{"formula": "Sc2TaNbN4", "sg": "#187", "case": "P-6m2 ordering, 20% unlike pairs", "xc": "PET-OMAD-S (machine-learned potential)", "volume [Å³/atom]": 11}
{"formula": "AgCo3", "sg": "Pm-3m", "xc": "PBEsol", "remark": "doubtful: it includes the strain energy of another functional's geometry", "formation energy [eV/atom]": 0.4}
{"formula": "ZrNb7N8", "sg": "#12", "case": "(010) plane strained biaxially by +1%", "xc": "PBE", "volume [Å³/atom]": 11}
{"formula": "HfZrO4", "sg": "Pc", "xc": "PBE", "volume [Å³/atom]": 11}
{"formula": "MnCoNi2", "sg": "Pmmm", "case": "-0.5% uniaxial strain along [100]", "xc": "PBEsol", "lattice constant a [Å]": 2.449, "lattice constant b [Å]": 3.515, "lattice constant c [Å]": 4.939, "density [g/cm³]": 9.031, "mean distance to the nearest neighbour [Å]": 2.434, "shortest distance from Co to its first shell of neighbours [Å]": 2.449}
{"formula": "ScGaO3", "sg": "R32", "xc": "revPBE", "remark": "doubtful", "hole mass (harmonic mean over directions) [m_e]": 1.467}
{"formula": "InGaPAs", "sg": "#115", "case": "(001) plane strained biaxially by +1.5%", "xc": "PBEsol", "strain normal to the (001) plane [%]": -1.518}
{"formula": "KCuVN2", "sg": "P-4m2", "xc": "LDA", "magnetic moment [μB/atom]": 0.0}
{"formula": "CdMnZnS3", "sg": "#44", "xc": "PBE+U", "magnetic moment [μB/atom]": 0.0}
{"formula": "ZrO2", "sg": "#137", "xc": "PBEsol", "remark": "doubtful", "hole mass (harmonic mean over directions) [m_e]": 1.537}
{"formula": "Ca2In2O5", "sg": "#46", "xc": "PBEsol", "volume [Å³/atom]": 14}
{"formula": "SnCdS2", "sg": "#99", "xc": "rev-vdW-DF2", "volume [Å³/atom]": 24}
{"formula": "Co2C", "sg": "#58", "case": "(001) plane strained biaxially by +2.4%", "xc": "PBE", "longest distance from C to its first shell of neighbours [Å]": 1.937, "strain normal to the (001) plane [%]": -2.008}
{"formula": "In3AlN4", "sg": "#6", "case": "(100) plane strained biaxially by -0.75%", "xc": "PBE+D3", "electron effective mass [m_e]": 0.09}
{"formula": "TiSTe", "case": "2D form, at the lattice parameters of HfSTe", "xc": "PBEsol", "mean distance to the nearest neighbour [Å]": 2.561, "height between the outermost atoms [Å]": 3.562, "mean distance from the Ti site to its first shell of neighbours [Å]": 2.460}
{"formula": "YAlO3", "sg": "#167", "xc": "LAK", "remark": "doubtful: it includes the strain energy of another functional's geometry", "energy relative to the Pm-3m structure [meV/atom]": -90.35}
{"formula": "Pb5S3Te2", "sg": "#166", "case": "(0001) plane strained biaxially by -0.8%", "xc": "PBEsol", "remark": "doubtful: the gap is so narrow that the bands may be inverted", "hole mass (harmonic mean over directions) [m_e]": 0.103}
{"formula": "NaScZr2O6", "sg": "#225", "xc": "MACE-MPA-0 (machine-learned potential)", "formation energy [eV/atom]": -2.8}
{"formula": "Ca2CuO2Cl2", "sg": "#139", "xc": "LDA", "lattice constant a [Å]": 3.783, "lattice constant c [Å]": 14.50, "density [g/cm³]": 3.946, "mean distance to the nearest neighbour [Å]": 2.273, "shortest distance from Cu to its first shell of neighbours [Å]": 1.892, "longest distance from Cu to its first shell of neighbours [Å]": 1.892, "measured": "a = 3.867, c = 15.041 Å (tetragonal K2NiF4-type, 300 K, diffraction)"}
{"formula": "ScInAlN3", "sg": "P-3m1", "case": "P-3m1 order with 17% unlike pairs", "xc": "PET-OMAD-S (machine-learned potential)", "bulk modulus [GPa]": 201}
{"formula": "PbSnSSe", "sg": "#25", "xc": "PBE", "longest distance from S to its first shell of neighbours [Å]": 3.391}
{"formula": "MgSnN2", "sg": "#156", "case": "under 8 GPa", "xc": "PBEsol", "volume [Å³/atom]": 13}
{"formula": "SiTi", "sg": "#119", "xc": "r²SCAN", "remark": "doubtful: it includes the strain energy of another functional's geometry", "formation energy [eV/atom]": -0.3, "measured": "SiTi (Pnma): formation enthalpy -145 kJ/mol, or -0.752 eV/atom (direct reaction calorimetry)"}
{"formula": "HfIn3N4", "sg": "#221", "xc": "PBEsol", "density [g/cm³]": 9.541, "mean distance to the nearest neighbour [Å]": 2.327, "lattice constant a [Å]": 4.653, "mean distance from the In site to its 6 nearest neighbours [Å]": 2.327}
{"formula": "YScIn2N4", "sg": "#25", "case": "uniaxial strain ε = +1.6% along [100]", "xc": "PBE", "remark": "doubtful", "hole mass (harmonic mean over directions) [m_e]": 0.738}
{"formula": "tetrataenite (FeNi)", "xc": "LDA", "magnetic moment [μB/atom]": 1.5, "measured": "Fe0.5Ni0.5 (alloy, Fm-3m): saturation moment per atom 1.69 μB (experimental value quoted from Swartzendruber et al.)"}
{"formula": "Sr2CeSnO6", "sg": "#123", "xc": "PBEsol", "volume [Å³/atom]": 15}
{"formula": "Bi2Pd", "sg": "#139", "case": "(001) plane strained biaxially by +1.2%", "xc": "PBEsol", "density of states within about 0.2 eV of the Fermi level [states/eV per atom]": 0.395, "mean Fermi velocity [10⁵ m/s]": 8.840}
{"formula": "LiAgTaNbO6", "sg": "#146", "case": "uniaxial strain ε = +1% along [1-100]", "xc": "PBEsol", "remark": "doubtful", "electron effective mass [m_e]": 1.19}
{"formula": "anti-CdI2-type Ag2O", "case": "uniaxial strain ε = +1% along [11-20]", "xc": "PBE", "density of states at the Fermi level [states/eV per atom]": 0.689, "mean Fermi velocity [10⁵ m/s]": 3.512, "energy relative to the unstrained cell [meV/atom]": 0.156, "uniaxial stress, positive in tension [GPa]": 0.441}
{"formula": "alpha-cristobalite SiO2", "case": "uniaxial strain ε = +2% along [110]", "xc": "PBE", "mean transverse strain [%]": 0.026}
{"formula": "Al5B2P7", "sg": "#160", "xc": "PBEsol", "formation energy [eV/atom]": -0.3}